Simulation summary

Al2 As3 Ga1 (C222, no. 21) by vdW-DF3-opt2 → ΔHf -0.43 eV/atom
Mg1 Rh1 Ru1 Ti1 (F-43m, no. 216), on the lattice of TiRuRhIn by GGA-PBEsol → e-ph coupling constant 0.338, electronic mean free path at T = 300 K 7.201 nm
fcc calcium (Fm-3m, no. 225), -1.5% uniaxial strain along [111] by SCAN → ρ0λ within the basal plane 12.87 10⁻¹⁶ Ω m², ρλ along the c-axis 11.82 10⁻¹⁶ Ω m²
Ag1 Li1 Te1 (Cmme, no. 67) by HSE → mean atomic volume 27.6 Å³ per atom
Ag3VTe4 (P-43m) by vdW-DF → compression modulus 18 GPa
NbNi2 (I4/mmm) by DFT-LDA → ΔHf -0.27 eV/atom
Ba1 Ca1 S2 Se2 Sr2 (P2/m, no. 10) by r²SCAN → ρ_calc 4.017 g/cm^3, mean nearest-neighbor separation 3.045 angstrom, unit-cell parameter a 7.552 angstrom, b-axis lattice constant 4.393 angstrom, c-axis lattice parameter 7.565 angstrom, cell angle beta (conventional cell) 108.8 degrees
HfMnCu3Zn (R3m) by GGA-PBEsol (remark: not the ground state) → mean atomic volume 13.5 Å³ per atom
Al2 As1 In3 Sb4 (R3m, no. 160), -1% biaxial strain in the (0001) plane by GGA-PBEsol (remark: without LO-TO splitting) → top zone-centre optical mode 347 cm^-1
Al3NAs2 (P3m1) by DFT-LDA (remark: without LO-TO splitting) → top zone-centre optical mode 670 cm^-1
ScInW2N6 (Pm), -3% biaxial strain in the (100) plane, other dimensions held by HSEsol → min. optical phonon freq. at Γ (imag. as negative) 53.90 cm^-1
Ti3Ta6Mo2W (Immm) by EAM (force field) → compression modulus 181 GPa
Al2PAs (R-3m) by GGA-PBEsol → mean atomic volume 22.3 Å³ per atom
MgGeAs2 (Pna21) by r²SCAN+rVV10 → hole effective mass mh* harmonically averaged over directions 0.251 mₑ
Al2 Si1 Te1 (I-42d, no. 122) by DFT-LDA → mean atomic volume 25.6 Å³ per atom
MoN (molybdenum mononitride) (P63/mmc, no. 194), -1.2% biaxial strain in the (11-20) plane by HSE → calculated band gap 0.00 eV [lab value: unstrained MoN (P63mc): band gap 0 eV (a metal, no gap)]
Ag1 Al4 Ca1 (F-43m, no. 216) by HSE (remark: doubtful) → mean density of states in a window of roughly ±0.2 eV centred on EF 0.599 states/eV per atom
YGaH6 (R-3m) by HISS → calculated band gap 0.00 eV
As1 Ca4 Cl1 Se2 (I4/mmm, no. 139) by GGA-PBEsol → Hill-averaged shear modulus GH 30.95 GPa, polycrystalline Young's modulus (Hill) 75.87 GPa, elastic tensor component C11 114.1 GPa, elastic tensor component C12 17.76 GPa, elastic tensor component C13 17.82 GPa, elastic tensor component C33 83.55 GPa
Pt2 Rh1 Zn1 (Cmmm, no. 65), -1.5% biaxial strain in the (001) plane by GGA-PBEsol (remark: doubtful) → energy difference ΔE with respect to the unstrained lattice 9.788 meV per atom
NiGe2 (nickel digermanide) (Pnnm, no. 58) by PET-OMat-S (machine-learned potential) → compression modulus 101 GPa
Al1 Br1 Cu1 Ga1 S3 (Cm, no. 8) by PBEsol+U → mean atomic volume 21.1 Å³ per atom
bcc tantalum, +6.75% shear strain between [110] and [001] by HSE12s → mean density of states in a window of roughly ±0.2 eV centred on EF 1.167 states/eV per atom, mean carrier speed at the Fermi energy 6.467 10⁵ m/s
Au2 S3 Te1 (Cc, no. 9) by r²SCAN → mean atomic volume 25.6 Å³ per atom
Ag2 S3 Se1 Tl2 (C2, no. 5) by GGA-PBEsol → compression modulus 55 GPa
In2 S2 Te1 (Immm, no. 71) by optB88-vdW (remark: without LO-TO splitting) → top zone-centre optical mode 270 cm^-1
CuAlTe2 (copper aluminum ditelluride) (I-42d, no. 122) by HSEsol → calculated band gap 2.10 eV [lab value: band gap 2.06 eV (approximate)]
Hf1 Se1 Te1 (C2/m, no. 12) by MS1 → mean density of states in a window of roughly ±0.4 eV centred on EF 0.143 states/eV per atom
baddeleyite-type titanium dioxide (P21/c, no. 14) by r²SCAN → unit-cell parameter a 4.804 angstrom, b-axis lattice constant 4.866 angstrom, c-axis lattice parameter 5.041 angstrom, ρ_calc 4.570 g/cm^3, mean nearest-neighbor separation 1.906 angstrom, cell angle beta (conventional cell) 99.87 degrees [lab value: density 4.72 g/cm³ (akaogiite)]
Ge1 Si1 Sn1 (Imm2, no. 44) by optB88-vdW → mean density of states in a window of roughly ±0.2 eV centred on EF 0.511 states/eV per atom, mean carrier speed at the Fermi energy 9.540 10⁵ m/s
Cs1 H2 Pt1 Rb1 (R3m, no. 160) by EV93 → calculated band gap 2.54 eV
Al2 Ta1 Zn1 (I4/mmm, no. 139) by SevenNet-l3i5 (machine-learned potential) → Hill-averaged shear modulus GH 38.01 GPa, polycrystalline Young's modulus (Hill) 104.1 GPa, elastic tensor component C11 174.8 GPa, elastic tensor component C12 165.2 GPa, elastic tensor component C13 72.00 GPa, elastic tensor component C33 233.2 GPa